{"compound": "Mn3S4", "space_group": "I41/amd, No. 141", "method": "r²SCAN", "maximum on-site magnetic moment [μB]": 4.07, "magnetization [T]": 0.00}
{"compound": "AgCrOF2", "space_group": "Pmma", "method": "GGA-PBE", "maximum on-site magnetic moment [μB]": 2.17, "magnetization [T]": 0.00, "magnitude of the spin polarization at the Fermi level [%]": 0.0, "energy gain of the FM state over the most stable alternative spin configuration [meV per magnetic atom]": -160}
{"compound": "GdHBr", "space_group": "R-3m, No. 166", "method": "r²SCAN+rVV10", "maximum on-site magnetic moment [μB]": 6.97, "magnetization [T]": 0.00, "energy gain of the FM state over the most stable alternative spin configuration [meV per magnetic atom]": -128}
{"compound": "EuCo2Ni2B4", "space_group": "P-4, No. 81", "method": "GGA-PBE", "maximum on-site magnetic moment [μB]": 6.52, "magnetization [T]": 0.01, "magnitude of the spin polarization at the Fermi level [%]": 4, "energy gain of the FM state over the most stable alternative spin configuration [meV per magnetic atom]": -1}
{"compound": "Na5Mn3P4", "space_group": "P-42m", "method": "r²SCAN", "maximum on-site magnetic moment [μB]": 3.83, "magnetization [T]": 0.20, "magnitude of the spin polarization at the Fermi level [%]": 97, "energy gain of the FM state over the most stable alternative spin configuration [meV per magnetic atom]": -220}
{"compound": "NaCr2O4", "space_group": "P21/m, No. 11", "method": "r²SCAN+rVV10", "remark": "the magnetic order is undecided", "maximum on-site magnetic moment [μB]": 2.10, "magnetization [T]": 0.73, "magnitude of the spin polarization at the Fermi level [%]": 100, "energy gain of the FM state over the most stable alternative spin configuration [meV per magnetic atom]": 1}
{"compound": "CoTaTe2", "space_group": "P21/c, No. 14", "method": "r²SCAN+rVV10", "maximum on-site magnetic moment [μB]": 1.05, "magnetization [T]": 0.00, "magnitude of the spin polarization at the Fermi level [%]": 0.0, "energy gain of the FM state over the most stable alternative spin configuration [meV per magnetic atom]": -21}
{"compound": "Na3YbF6", "space_group": "P21/c, No. 14", "method": "r²SCAN", "maximum on-site magnetic moment [μB]": 0.96, "magnetization [T]": 0.08, "energy gain of the FM state over the most stable alternative spin configuration [meV per magnetic atom]": 0.0}
{"compound": "TiVF6", "space_group": "Fm-3m, No. 225", "method": "HSE", "maximum on-site magnetic moment [μB]": 2.21, "magnetization [T]": 0.00, "energy gain of the FM state over the most stable alternative spin configuration [meV per magnetic atom]": -6}
{"compound": "Na5Co3O8", "space_group": "P1, No. 1", "method": "r²SCAN+U", "maximum on-site magnetic moment [μB]": 2.77, "magnetization [T]": 0.14, "energy gain of the FM state over the most stable alternative spin configuration [meV per magnetic atom]": -25}
{"compound": "UFe2SiC", "space_group": "Cmcm, No. 63", "method": "GGA-PBE", "maximum on-site magnetic moment [μB]": 0.99, "magnetization [T]": 0.00, "magnitude of the spin polarization at the Fermi level [%]": 0.0, "energy gain of the FM state over the most stable alternative spin configuration [meV per magnetic atom]": -1}
{"compound": "FeSbO2F4", "space_group": "Cc", "method": "r²SCAN+U", "maximum on-site magnetic moment [μB]": 3.88, "magnetization [T]": 0.00, "energy gain of the FM state over the most stable alternative spin configuration [meV per magnetic atom]": -42}
{"compound": "YNi8", "space_group": "I4/mmm, No. 139", "method": "GGA-PBE", "maximum on-site magnetic moment [μB]": 0.49, "magnetization [T]": 0.33, "magnitude of the spin polarization at the Fermi level [%]": 70, "energy gain of the FM state over the most stable alternative spin configuration [meV per magnetic atom]": 16}
{"compound": "LiMoF4", "space_group": "P21/c, No. 14", "method": "r²SCAN+U", "maximum on-site magnetic moment [μB]": 1.71, "magnetization [T]": 0.00, "energy gain of the FM state over the most stable alternative spin configuration [meV per magnetic atom]": -1}
{"compound": "Li3Ni2SbO6", "space_group": "C2/m, No. 12", "expt.": "ordered moment 1.62 μB (for Ni, low-temperature neutron powder diffraction)", "method": "r²SCAN+U", "maximum on-site magnetic moment [μB]": 1.69, "magnetization [T]": 0.00, "energy gain of the FM state over the most stable alternative spin configuration [meV per magnetic atom]": -2}
{"compound": "BaCu2F7", "space_group": "Imma, No. 74", "method": "r²SCAN", "maximum on-site magnetic moment [μB]": 0.95, "magnetization [T]": 0.00, "magnitude of the spin polarization at the Fermi level [%]": 64, "energy gain of the FM state over the most stable alternative spin configuration [meV per magnetic atom]": -34.7}